Simulation summary

[DFT-r2SCAN] BaSbO3 (R-3), on the lattice of BaBiO3 (remark: without LO-TO splitting): highest optical phonon frequency at Γ = 546 1/cm; vs expt.: unstrained BaSbO3 (breathing-distorted cubic perovskite, Fm-3m): highest zone-centre phonon 672 cm⁻¹ (powder, Raman scattering)
[DFT-PBEsol] CsK3Cl4 (Cmmm, No. 65), under biaxial strain of +4.5% in the (010) plane, other dimensions fixed (remark: without LO-TO splitting): highest optical phonon frequency at Γ = 150 1/cm
[AM05] Cs2Ag2SeTe (P-6m2), on the lattice of Rb2Ag2SeTe (remark: without LO-TO splitting): highest optical phonon frequency at Γ = 171 1/cm
[SevenNet-0 (machine-learned potential)] Rb4OBrI (I4mm, No. 107) (remark: without LO-TO splitting): highest optical phonon frequency at Γ = 200 1/cm
[DFT-r2SCAN] BaMgCu2P2 (P-3m1, No. 164), under biaxial strain of +1% in the (11-20) plane, other dimensions fixed (remark: without LO-TO splitting): highest optical phonon frequency at Γ = 263 1/cm
[DFT (LDA)] ScCuPb (F-43m, No. 216), at the lattice parameters of ScAuPb (remark: without LO-TO splitting): highest optical phonon frequency at Γ = 167 1/cm
[MACE-MPA-0 (machine-learned potential)] ZrPtZn2 (Cmcm) (remark: doubtful: it relaxed to a cell whose proportions differ from the given one's by over 8%; without LO-TO splitting): highest optical phonon frequency at Γ = 209 1/cm
[PBEsol+D3] germanium tetrafluoride (I-43m, No. 217), at 6 GPa (remark: without LO-TO splitting): highest optical phonon frequency at Γ = 777 1/cm
[DFT-PBEsol] Cu2Al2SeSTe2 (C2, No. 5), uniaxial [010] strain of +1.5% (remark: without LO-TO splitting): highest optical phonon frequency at Γ = 378 1/cm
[DFT-PBEsol] ScAlN2 (P4/mmm), at 4.5 GPa (remark: without LO-TO splitting): highest optical phonon frequency at Γ = 649 1/cm
[DFT-r2SCAN] NbAg4 (I4/m), -3% biaxial strain in the (001) plane, other dimensions held (remark: without LO-TO splitting): highest optical phonon frequency at Γ = 208 1/cm
[Stillinger-Weber (force field)] Cd3Hg2Te5 (R3m) (remark: without LO-TO splitting): highest optical phonon frequency at Γ = 202 1/cm